Compound & Symmetry & Case & experimental value & Method & Volume per atom [Å^3/atom] \\
\hline
rutile-type ruthenium(IV) oxide & - & uniaxial strain ε = +0.5% along [001] & unstrained RuO2 (P42/mnm): volume = 10.46 Å³/atom (diffraction) & r²SCAN & 10 \\
NaInSe2 & I4/mcm & - & NaInSe2 (R-3m): volume = 23.79 Å³/atom (diffraction) & LDA & 24 \\
L12 LaSn3 & Pm-3m & - & volume = 27.34 Å³/atom (diffraction) & PET-OMAD-S (machine-learned potential) & 27 \\
GeSi3 & P-4m2 & +2.4% biaxial strain in the (110) plane & - & r²SCAN & 21 \\